Computed values

Compound & Space group & System & experiment & Functional & Remark & Maximum zone-center phonon frequency (no LO-TO splitting) [1/cm] \\
\hline
PbMn & Pm-3m & - & - & PET-OMat-S (machine-learned potential) & without LO-TO splitting & 110 \\
fluorite-type Ga2Au & - & - & - & RPBE & without LO-TO splitting & 127 \\
zinc-blende GaSb & F-43m & - & highest zone-centre phonon 225.6 cm⁻¹ (zinc blende, Raman scattering) & PBEsol & without LO-TO splitting & 220 \\
CoAl3 & P4/mmm & +1.2% uniaxial strain along [100] & - & PET-OMat-S (machine-learned potential) & without LO-TO splitting & 294 \\
CsCl-type CsBr & - & - & highest zone-centre phonon 76.39 cm⁻¹ (measured phonon dispersion) & AM05 & without LO-TO splitting & 56 \\
orthorhombic TiBaO3 & - & under biaxial strain of +1.5% in the (010) plane & unstrained TiBaO3 (Amm2): highest zone-centre phonon 532 cm⁻¹ (Raman scattering) & PBEsol & without LO-TO splitting & 528 \\
AlRu2Mo & Fm-3m & under an applied pressure of 9 GPa & - & PBEsol & without LO-TO splitting & 338 \\
ordered AlP0.4As0.6 & R3m & under biaxial strain of +1% in the (0001) plane & - & PBE & without LO-TO splitting & 437 \\
Ga2MgGeN4 & I-4 & under biaxial strain of -0.75% in the (001) plane & - & PBEsol & without LO-TO splitting & 702 \\
Zr3Ag3Cd2 & Pmm2 & - & - & PET-OMat-S (machine-learned potential) & without LO-TO splitting & 178 \\
ZrPtP2 & P4/nmm & - & - & SevenNet-0 (machine-learned potential) & without LO-TO splitting & 270 \\
InPS4 & I-4 & under biaxial strain of -1.5% in the (100) plane & - & PBEsol & without LO-TO splitting & 547 \\